{"compound": "ScAuZn", "space_group": "Cmcm, No. 63", "method": "DFT (r2SCAN)", "formation energy [eV atom⁻¹]": -0.67}
{"compound": "NaLi5O3", "space_group": "R-3m", "method": "DFT (r2SCAN)", "formation energy [eV atom⁻¹]": -1.82}
{"compound": "LaAuAl", "space_group": "Pnma, No. 62", "method": "DFT (r2SCAN)", "formation energy [eV atom⁻¹]": -0.80}
{"compound": "CaAl2Se4", "space_group": "I-4, No. 82", "method": "r2SCAN+rVV10", "formation energy [eV atom⁻¹]": -1.35}
{"compound": "Ti4SnB2Te", "space_group": "P-6m2", "system": "no spin", "method": "DFT (r2SCAN)", "formation energy [eV atom⁻¹]": -0.60}
{"compound": "MgTiNi2Si2", "space_group": "P21/m, No. 11", "method": "DFT (r2SCAN)", "formation energy [eV atom⁻¹]": -0.63}
{"compound": "Hf2SnO6", "space_group": "P21/c, No. 14", "method": "r2SCANh", "formation energy [eV atom⁻¹]": -3.12}
{"compound": "Nb5Si3", "space_group": "P63/mcm", "method": "DFT (PBE)", "formation energy [eV atom⁻¹]": -0.59, "experiment": "Nb5Si3 (I4/mcm): formation enthalpy -516 kJ/mol (give or take 0.025, at 298 K)"}
{"compound": "V2Rh4GeAs", "space_group": "P4/mmm, No. 123", "method": "DFT (PBE)", "formation energy [eV atom⁻¹]": -0.41}
{"compound": "BaPa2O6", "space_group": "P63/mcm", "method": "DFT (r2SCAN)", "formation energy [eV atom⁻¹]": -3.69}
{"compound": "Co11VO16", "space_group": "R-3m, No. 166", "method": "r2SCAN+U", "formation energy [eV atom⁻¹]": -1.41}
{"compound": "Na2Co2S2Cl", "space_group": "I4/mmm, No. 139", "method": "r2SCAN+rVV10", "formation energy [eV atom⁻¹]": -1.02}